Simulation summary

Compound	Space group	System	Theory	Remark	Result	measured
O12 W1 Y6(0001) slab	R-3	-	r2SCAN meta-GGA	-	IP 6.16 eV	-
SrCaGe	Pnma	(001) surface	the study of adsorption in HSE06+D4 (starting from r2SCAN+rVV10's structures)	-	HSE06+D4 adsorption energy of sulfur -2.55 eV	-
O12 Pd1 S4 Zn15	P1	-	r2SCAN meta-GGA	-	ΔEf -1.30 eV/atom	-
Ga16 S31 Sr8(1-11) slab	P1	-	r2SCAN meta-GGA	-	specific surface energy 0.47 J/m^2	-
In3TeS3	I-43m	-	r2SCAN meta-GGA	-	volume per atom 24.5 Å³/atom	-
Tb2FeC4	Ibam	-	r2SCAN meta-GGA	-	volumetric mass density 7.70 g/cm³; decomposition energy (negative if stable) 2 meV per atom; N(EF) 0.04 per eV per atom	-
C7 V8	P4_332	-	r2SCAN meta-GGA	-	ΔEf -0.64 eV/atom	-
Nb1 O4 Sb1	Pbcn	-	r2SCAN meta-GGA	-	electronic contribution to the dielectric constant from r2SCAN 5.36	-
Mg4 O5 V1	I4/m	-	r2SCANh	-	ΔEf -2.89 eV/atom	-
In2 Mg1 N2	R-3m	H interstitial	r2SCAN, against HSE06's band edges	-	defect formation energy of interstitial hydrogen in the +1 charge state for EF at the top of the valence band -0.27 eV	-
ordered Ba0.5Sr0.5Hf0.0625Ti0.9375O3(001) slab	Imm2	same facet, different termination	r2SCAN meta-GGA	may be polar	specific surface energy 1.35 J/m^2	-
Al1 Cr7 Nd8 O24(021) slab	P-1	-	r2SCAN+U	-	specific surface energy 1.59 J/m^2	-
Sm2NiMnO6	P21/c	-	r2SCAN meta-GGA	-	ΔEf -2.83 eV/atom	-
Ba2 F20 W1 Zr3	P1	-	r2SCAN meta-GGA	-	volume per atom 15.2 Å³/atom	-
spinel CdGa2O4	Fd-3m	-	the study of doping limits (r2SCAN, against HSE06's band edges)	-	n-type Fermi-level limit below EC -0.56 eV; p-type dopability limit above the valence band edge 2.52 eV	-
Li1 Pt2 Te3	P-3m1	-	r2SCAN+rVV10	-	volume per atom 24.7 Å³/atom	-
Pd1 Zr1	Cmcm	-	r2SCAN meta-GGA	-	ΔEf -0.68 eV/atom	Pd1 Zr1 (Cm): formation enthalpy = -122.6 kJ/mol, or -0.6353 eV/atom (high-temperature mixing calorimetry at 1400 K)
Li1 O8 Pa3	C2	-	r2SCAN meta-GGA	-	volume per atom 12.9 Å³/atom	-
Hg2TeS	Cm	(30-1) surface	r2SCAN+rVV10	-	specific surface energy 0.31 J/m^2	-
Ba7 O32 W8 Y1	C2	-	B3LYP	the magnetic order is undecided	magnetic moment per atom 0.02 μB/atom	-
Ga2Te3	Cc	-	r2SCAN+rVV10	-	volumetric mass density 5.56 g/cm³; decomposition energy (negative if stable) -4 meV per atom; atomisation energy per atom 3.10 eV/atom	Ga2Te3 (F-43m): cohesive energy = 3.04 eV per atom (heats of formation); Ga2Te3 (zinc blende, F-43m): density = 5.57 g/cm³
Ba2GeO4	Pna21	-	r2SCAN meta-GGA	-	electronic contribution to the dielectric constant from r2SCAN 3.45	-
Cu4 K1 Se3(103) slab	P4/mmm	-	r2SCAN meta-GGA	perhaps lowered by a distortion	specific surface energy 0.26 J/m^2	-
La4 O1 Zn2	Fd-3m	-	r2SCAN meta-GGA	-	ΔEf -1.05 eV/atom	-